Simulation summary

formula; space group; system; theory; mean atomic volume [Å³/atom]; experiment
tetragonal GeSb2Se4; #119; under an applied pressure of 2 GPa; PET-OMAD-S (machine-learned potential); 24.5; -
monoclinic CaC2-III; -; -; PET-MAD-S 1.6 (machine-learned potential); 16.5; CaC2 (P-1): volume 16.32 Å³/atom (diffraction)
CsRbZrCl6; F-43m; +0.8% uniaxial strain along [110]; PBE; 33.2; -
orthorhombic NaAuO; #67; -; PBE+D4; 18.7; -
cubic TiTe2; #227; -; PBEsol; 26.2; TiTe2 (P-3m1): volume 26.76 Å³/atom (diffraction)
cubic Sn3N4; #220; -; r2SCAN; 14.9; -
TaRuCu2; P4/mmm; -; PET-OMat-S (machine-learned potential); 13.9; -
Cd3MgSe3Te; P3m1; -; r2SCAN; 30.0; -
orthorhombic Mg2SnO4; #55; -; PBEsol; 11.2; -
NiAl7; C2/m; -0.75% biaxial strain in the (001) plane; EAM (force field); 15.1; -
rhombohedral WRu3; #166; -; PET-OMAD-S (machine-learned potential); 14.2; -
Ti4SiPd; P-6m2; -; PET-OMat-S (machine-learned potential); 15.9; -